Crystal, Space group, System, Functional, Remark, Result, experiment
NaKF2, "R-3m, rhombohedral", +4.5% shear strain between [11-20] and [0001], PBEsol, -, static dielectric constant 6.2, -
3C-SiC, F-43m, -, r2SCAN, -, theoretical smallest valence-to-conduction band gap at the same k-point 5.074 eV, "smallest direct gap 6.0 eV (cubic, 300 K)"
FeSi-type RuSi, P213, +1.5% uniaxial strain along [001], PBE0, "doubtful: the step to a band edge, which was taken from another method's bands, may not hold here", theoretical band gap 1.26 eV, unstrained RuSi (P213): band gap 0.26 eV (electrical transport)
PdNiSi, "F-43m, cubic", -, PET-OMat-S (machine-learned potential), -, E_form -0.47 eV per atom, -
PtSSe, -, "sheet, +2.4% biaxial strain in its plane", PBEsol, -, theoretical band gap 1.37 eV, -
NbTaC2, "P-6, hexagonal", +2.4% biaxial strain in the (0001) plane, r2SCAN, -, N(E) within ~0.4 eV of EF 0.469 states/eV per atom; E(ε) − E(0) 15.08 meV atom⁻¹; direction-averaged in-plane stress σip (positive for tension) 8.537 GPa, -
ZrSSe, -, "2D form, +3% biaxial strain in its plane", GFN1-xTB (tight binding), -, lowest optical phonon frequency at Γ (imaginary shown as negative) 106.4 cm^-1, -
ReW3S2Se6, "Pm, monoclinic", -, PBE+D3(BJ), -, E_form -0.52 eV per atom, -
MgCdSn2O6, Pmn21, -, PBE, doubtful: it includes the strain energy of another functional's geometry, E_form -1.54 eV per atom, -
kyanite (Al2SiO5), -, +2% uniaxial strain along [001], PBE, -, average electron effective mass 0.40 m0, -
ZnKP, "P6_3/mmc, hexagonal", +1% biaxial strain in the (0001) plane, PBE, doubtful, c-axis length 10.16 Å; perpendicular strain ε⊥ along the (0001) normal -0.615 %, "unstrained ZnKP (P63/mmc): a = 4.09, c = 10.14 Å (diffraction)"
Pt3Ti3GeSi2, "P-6, hexagonal", -, SevenNet-0 (machine-learned potential), -, atomic volume 15.5 Å³ per atom, -